Simulation summary

| Compound | Symmetry | System | Theory | Remark | Result | experiment |
|---|---|---|---|---|---|---|
| LaAgSbF | P4/nmm | - | HSE06 | - | computed smallest direct gap 0.289 eV | - |
| C2As4O4Se3 | C2/c | - | r2SCAN+D3(BJ) | - | computed smallest direct gap 0.881 eV | - |
| C8H12N4 | P-1 | uniaxially strained by +2.4% along [001] | rVV10 | - | computed smallest direct gap 3.013 eV | - |
| LiNbRhIn | F-43m | - | HSE06 | - | computed smallest direct gap 1.456 eV; Voigt–Reuss–Hill shear modulus 74.15 GPa; modulus of elasticity (Hill average) 191.9 GPa; single-crystal elastic constant C11 224.3 GPa; single-crystal elastic constant C12 120.7 GPa; single-crystal elastic constant C44 94.26 GPa | - |
| HfSn2Se6 | R-3 | +2% biaxial strain in the (0001) plane | HSE06+D3 | - | computed smallest direct gap 1.135 eV; strain energy per atom 7.587 meV atom⁻¹; ⟨σ∥⟩ (tension positive) 2.254 GPa | - |
| elpasolite Cs2NaInBr6 | - | - | r2SCAN | - | computed smallest direct gap 2.457 eV | - |
| C6H8N10O10 | P-1 | +1% biaxial strain in the (001) plane | DD-PBE0 | - | computed smallest direct gap 5.143 eV | - |
| CsLaS2 | R-3m | - | HSE06@PBE | - | computed smallest direct gap 3.597 eV | - |
| PbZn2SeTe2 | P3m1 | - | HSE06 | - | computed smallest direct gap 1.646 eV | - |
| SnGe4Te5 | Cm | uniaxially strained by +1% along [100] | PBE0@PBE | - | computed smallest direct gap 1.029 eV | - |
| BaCu2Se2 | Pnma | -1.5% biaxial strain in the (001) plane | M06-HF | - | computed smallest direct gap 6.916 eV; median optical excitation energy 11.39 eV | unstrained BaCu2Se2 (Pnma): band gap = 1.63 eV (diffuse reflectance) |
| CaNbVO6 | Cm | - | r2SCAN+rVV10 | - | computed smallest direct gap 2.887 eV | - |
| OsO2F4 | P61 | biaxially strained by +1% in the (0001) plane | LDA | - | computed smallest direct gap 1.906 eV | - |
| Ca2GeAs2 | Cmc21 | keeping the Ca2GeP2 lattice | PBEsol+D3(BJ) | doubtful: the gap is so narrow that the bands may be crossed or inverted | computed smallest direct gap 0.613 eV | - |
| β-indium monoselenide | P63/mmc | applied [1-100]–[11-20] shear of +3.6% | HSE06+D3 | - | computed smallest direct gap 1.262 eV; strain energy per atom 2.907 meV atom⁻¹; shear stress 0.848 GPa | unstrained InSe (P63/mmc): band gap = 1.27 eV (300 K, optical absorption) |
| MgGa2SnN4 | Pmm2 | -3.6% uniaxial strain along [010] | HSE06 | - | computed smallest direct gap 1.815 eV; strain energy per atom 12.08 meV atom⁻¹; σ_uniaxial (tensile > 0) -8.661 GPa | - |
| N-niobium(V) oxide | C2/m | - | EV93 | - | computed smallest direct gap 2.485 eV | Nb2O5 (orthorhombic, Pbam): band gap = 3.5 eV |
| Sr2Ca2SbBiSe | I4mm | keeping the Ba2Ca2SbBiSe lattice | HSE06 | - | computed smallest direct gap 1.145 eV | - |
| LaMoN3 | P21/m | biaxially strained by -2% in the (001) plane | HSE06 | - | computed smallest direct gap 2.287 eV | - |
| Be3Zn2CdSe3Te3 | Cm | - | TM | - | computed smallest direct gap 1.222 eV | - |
| GaBP2 | P3m1 | -1.6% biaxial strain in the (11-20) plane | SCAN | doubtful: the gap is so narrow that the bands may be crossed or inverted | computed smallest direct gap 0.665 eV | - |
| C6H8As2 | P21/c | pressurized to 2 GPa | HSE06+D3(BJ) | - | computed smallest direct gap 1.602 eV; hole effective mass mh* harmonically averaged over directions 0.415 m_e | - |
| ZnO | F-43m | +3.38% shear strain between [110] and [001] | HSE06 | - | computed smallest direct gap 2.350 eV; median optical excitation energy 9.091 eV | unstrained ZnO (zinc blende, F-43m): band gap = 3.27 eV |
| SeO2 | P42/mbc | -2.4% uniaxial strain along [100] | PBE0 | - | computed smallest direct gap 5.967 eV; median optical excitation energy 9.441 eV | - |